compound & space group & functional & volume [Å³ per atom] & experiment \\
\hline
Tb$_{3}$ZrS$_{6}$ & Pnnm, No. 58 & r²SCAN & 21.1 & - \\
NaAlSb4 & Pnma & r²SCAN+rVV10 & 30.4 & - \\
Sm$_{2}$Hg$_{2}$W$_{3}$O$_{12}$(SO$_{4}$) & P1, No. 1 & r²SCAN+rVV10 & 15.1 & - \\
CdZn$_{3}$Se$_{4}$ & Pmn2$_{1}$, No. 31 & r²SCAN+rVV10 & 23.8 & - \\
ZnAl2Te4 & I-4 & HSE06 & 31.1 & - \\
ScWO$_{4}$ & C2/m, No. 12 & r²SCAN & 11.5 & - \\
Fe$_{2}$BiO & I4$_{1}$/amd, No. 141 & r²SCAN & 17.7 & - \\
MoBe$_{2}$C$_{2}$ & P6$_{3}$/mmc, No. 194 & r²SCAN & 8.1 & - \\
As$_{2}$SO$_{8}$ & Cc, No. 9 & r²SCAN+rVV10 & 10.6 & - \\
LiMgTi$_{2}$TaC$_{2}$O$_{3}$ & P3m1, No. 156 & r²SCAN & 10.2 & - \\
ZnAlAsS & R3m, No. 160 & r²SCAN & 21.2 & - \\
CsRhTe$_{2}$ & R-3m, No. 166 & r²SCAN+rVV10 & 30.5 & - \\
ZnAl2SiN4 & I-42m & r²SCAN & 10.3 & - \\
Ag$_{6}$Sn$_{7}$Ge$_{3}$P$_{12}$ & R3, No. 146 & r²SCAN & 22.1 & - \\
HoB$_{12}$ (holmium dodecaboride) & Fm-3m, No. 225 & r²SCAN & 8.0 & - \\
ScTe (scandium monotelluride) & P-6m2, No. 187 & r²SCAN & 25.7 & ScTe (P63/mmc): volume 24.71 Å³/atom (293 K, diffraction) \\